orthorhombic CaGa₂S₄ in Cccm by r2SCAN -> volume 22 Å³ per atom [experimental value: CaGa2S4 (P21/c): volume 22.55 Å³/atom (270 K, diffraction)]
cubic Cs₂AgBiCl₆ by r2SCAN+rVV10 -> volume 31 Å³ per atom [experimental value: volume 31.43 Å³/atom (293 K, diffraction)]
monoclinic Ca₂AlMoO₆ in P2₁/c by r2SCAN+U -> volume 11 Å³ per atom
monoclinic ScSb₃S₆ in P2₁/m by r2SCAN+rVV10 -> volume 23 Å³ per atom
rhombohedral BaAgF₆ in R-3m by r2SCAN -> volume 15 Å³ per atom
Al(SO4)(OH) in C2/c by r2SCAN -> volume 10 Å³ per atom
triclinic Ba₂NdMoO₆ in P-1 by r2SCAN+U -> volume 16 Å³ per atom [experimental value: volume 15.36 Å³/atom (diffraction)]
double perovskite Cs₂NaYCl₆ by r2SCAN+rVV10 -> volume 30 Å³ per atom [experimental value: volume 30.97 Å³/atom (diffraction)]
Sr7Zr(BO3)6 in R-3 by r2SCAN -> volume 13 Å³ per atom
BaBeF4 in Pnma by r2SCAN -> volume 14 Å³ per atom [experimental value: volume 13.86 Å³/atom (diffraction)]
monoclinic Tl₂CO₃ in C2/m by r2SCAN+rVV10 -> volume 17 Å³ per atom
cubic Laves phase YCo₂ in Fd-3m by r2SCAN -> volume 15 Å³ per atom [experimental value: volume 15.65 Å³/atom (diffraction)]
cubic CaPd₃Ti₄O₁₂ in Im-3 by r2SCAN -> volume 11 Å³ per atom [experimental value: volume 10.54 Å³/atom (300 K, diffraction)]
rhombohedral CuAlP₂Se₆ in R3 by r2SCAN+rVV10 -> volume 23 Å³ per atom
monoclinic Tl₂C₂O₄ in P2₁/c by r2SCAN+rVV10 -> volume 15 Å³ per atom [experimental value: volume 15.88 Å³/atom (296 K, diffraction)]
cubic ZnBe₃Se₄ in P-43m by r2SCAN -> volume 19 Å³ per atom
orthorhombic In₂Cr₂F₇ in Cmmm by r2SCAN+U+rVV10 -> volume 14 Å³ per atom
monoclinic Nb₂Te₃ in C2/m by r2SCAN+rVV10 -> volume 25 Å³ per atom
rhombohedral MgMnF₆ in R-3 by r2SCAN+U -> volume 12 Å³ per atom
cubic Mg₂Ge by r2SCAN -> volume 22 Å³ per atom
triclinic Co₃Fe₄(PO₄)₆ in P-1 by r2SCAN+U -> volume 11 Å³ per atom [experimental value: volume 11.00 Å³/atom (diffraction)]
monoclinic CaMo₂O₇ in P2₁ by r2SCAN -> volume 19 Å³ per atom
rhombohedral Mg₃ZnO₄ in R-3m by r2SCAN -> volume 9 Å³ per atom
monoclinic NiFe₂(PO₄)₂ in P2₁/c by r2SCAN+U -> volume 11 Å³ per atom